compound & space group & case & functional & remark & result & measured \\
\hline
NbS$_2$Se$_2$W & No. 6 & 2 + 2 superlattice & PBE+D3(BJ) & - & DOS within ~0.4 eV of E$_F$ 0.357 states/eV per atom & - \\
CNZr$_3$ & No. 148 & - & DFT (PBE) & - & volume 15.1 Å3/atom & - \\
Ge$_2$NiPdPt$_2$Si$_2$ & No. 6 & 2 + 2 superlattice & MACE-MPA-0 (machine-learned potential) & - & enthalpy of formation -0.51 eV atom⁻¹ & - \\
Se$_4$SnZr & No. 12 & - & r2SCAN+D3(BJ) & - & enthalpy of formation -0.95 eV atom⁻¹ & - \\
AlHf$_3$SnZr$_3$ & No. 148 & 2 + 2 superlattice & r2SCAN meta-GGA & - & crystal density 9.254 g cm⁻³; mean nearest-neighbour distance 2.831 Å; cell parameter a 7.854 Å; cell length c 19.25 Å; average distance from Zr to its 14 nearest neighbors 3.232 Å; average distance from Hf to its 14 nearest neighbors 3.223 Å & - \\
AlGaO$_3$ & No. 8 & - & optB86b-vdW & - & calculated band gap 3.34 eV & AlGaO3 (alloy, R-3c): band gap = 6.45 eV (film, XPS energy-loss onset) \\
SSeW & - & two-dimensional crystal, two layers, turned 180°, S over Se & PBE+D3(BJ) & - & adhesion energy between the two layers 0.379 J m-2 & - \\
BiCuInPd & No. 156 & - & WC & - & DOS within ~0.4 eV of E$_F$ 0.392 states/eV per atom & - \\
AuB$_2$C$_2$In & No. 164 & - & rVV10 & - & enthalpy of formation 0.40 eV atom⁻¹ & - \\
MnS$_2$Zn & No. 156 & - & PBE+D2 & - & magnetization M 1.25 μ_B/atom & - \\
ordered Na$_2$Si$_{0.5}$Ge$_{0.5}$O$_3$ & No. 8 & 2 + 2 superlattice & r2SCAN meta-GGA & doubtful: it includes the strain energy of another functional's geometry & enthalpy of formation -2.28 eV atom⁻¹ & - \\
Al$_2$GeI$_2$Pb & - & two-dimensional crystal, two layers, parallel, I over I & DFT-LDA & doubtful & electron work function 3.96 eV & - \\
Fe$_2$NiPt & No. 123 & - & EAM (force field) & - & elastic constant C$_{44}$ 85.29 GPa; highest Γ-point phonon frequency of the simulation cell 274.8 cm-1; Poisson's ratio (Hill) 0.388; aggregate compressional wave velocity V$_P$ 4.211 km/s; polycrystalline transverse sound velocity 1.800 km/s; Θ$_D$ (elastic) 266.5 K & - \\
Ga2AlInN2As2 & P3m1 & 1 + 1 superlattice & PET-OMat-S (machine-learned potential) & - & elastic constant C$_{44}$ 31.70 GPa & - \\
VSnS4 & P-3m1 & - & DFT-LDA & - & magnetization M 0.16 μ_B/atom & - \\
ZrTiTa2W2 & Pmna & 2 + 2 superlattice & r2SCAN meta-GGA & - & volume 18.0 Å3/atom & - \\
BaP$_2$ & No. 191 & - & DFT-LDA & - & calculated band gap 0.00 eV & - \\
Co$_2$Ni$_4$PdPt & No. 10 & 2 + 2 superlattice & PET-OMat-S (machine-learned potential) & - & volume 12.1 Å3/atom & - \\
ordered InAs$_{0.25}$P$_{0.25}$Sb$_{0.5}$ & No. 7 & 2 + 2 superlattice & SevenNet-0 (machine-learned potential) & - & volume 32.2 Å3/atom & - \\
ordered GeS$_{0.25}$Se$_{0.75}$ & No. 6 & - & rev-vdW-DF2 & - & cell parameter a 4.371 Å; lattice constant b 3.840 Å; cell length c 10.88 Å; crystal density 5.087 g cm⁻³; mean nearest-neighbour distance 2.543 Å; conventional unit-cell parameter β 90.33 degrees & - \\
Ge$_4$LaY & No. 191 & 2 + 2 superlattice & PET-OMat-S (machine-learned potential) & - & volume 23.1 Å3/atom & - \\
OSeTlY & No. 25 & - & PBE0@PBE & - & calculated band gap 1.93 eV & - \\
PtSSe & - & sheet, two layers, turned 180°, Se over Pt & DFT (PBE) & doubtful & conduction band minimum below the vacuum level 5.40 eV & - \\
I$_2$Mg & - & two-dimensional crystal & PBE+D3(BJ) & - & ionization potential 6.34 eV & - \\